DFT results

At the DFT-PBEsol level, Fe<sub>2</sub>PdNi (P4/mmm, #123) shows a mean atomic volume of 12.0 Å3/atom. According to DFT (LDA), AgCuIn<sub>2</sub> (Pmm2, #25) (8 GPa) has a mean atomic volume of 16.8 Å3/atom. At the DFT (LDA) level, 1T-HfSe<sub>2</sub> shows a mean atomic volume of 23.3 Å3/atom. According to DFT-r2SCAN, Zr4WC5 (R-3m) has a mean atomic volume of 12.4 Å3/atom. According to DFT-PBEsol, Co<sub>2</sub>Ni<sub>2</sub>TiGe (P3m1, #156) (5 GPa) has a mean atomic volume of 11.1 Å3/atom. According to DFT-PBE, InGa<sub>5</sub>P<sub>6</sub> (Cm, #8) has a mean atomic volume of 21.7 Å3/atom. According to DFT-PBE, NbVC (P3m1, #156) has a mean atomic volume of 12.6 Å3/atom. According to rev-vdW-DF2, BN (P-6m2, #187) (uniaxial strain ∥ [11-20]: -1%) has a mean atomic volume of 8.8 Å3/atom. Experimentally, unstrained BN (F-43m) has a volume of 5.91 Å³/atom (diffraction). According to DFT-PBE, cubic Laves phase NbCr<sub>2</sub> (under biaxial strain of +1% in the (111) plane) has a mean atomic volume of 14.1 Å3/atom. Experimentally, unstrained NbCr2 (Fd-3m) has a volume of 14.13 Å³/atom (diffraction). At the PET-OMAD-S (machine-learned potential) level, TiHfCN (P4/mmm, #123) (under biaxial strain of +1% in the (001) plane) shows a mean atomic volume of 10.9 Å3/atom. At the WC level, 4H-SiC (P6<sub>3</sub>mc, #186) shows a mean atomic volume of 10.4 Å3/atom. In experiments on SiC (24-layer polytype, R3m), the volume is 10.37 Å³/atom (diffraction). According to DFT-r2SCAN, Pt<sub>3</sub>PdGe<sub>2</sub>Si<sub>2</sub> (Pm, #6) has a mean atomic volume of 15.7 Å3/atom. According to DFT-PBEsol, Sc2Ga (P63/mmc) has a mean atomic volume of 19.7 Å3/atom. According to PET-OMAD-S (machine-learned potential), Ir<sub>11</sub>Ni (P-6m2, #187) (6 GPa) has a mean atomic volume of 13.6 Å3/atom. At the DFT-r2SCAN level, ordered In<sub>0.25</sub>Ga<sub>0.25</sub>Al<sub>0.5</sub>As<sub>0.25</sub>Sb<sub>0.75</sub> (Pm, #6) (uniaxial strain ∥ [010]: -1%) shows a mean atomic volume of 28.7 Å3/atom. At the PBE+U level, Cs<sub>2</sub>Ni<sub>2</sub>O<sub>3</sub>F<sub>2</sub> (C2/m, #12) shows a mean atomic volume of 20.1 Å3/atom.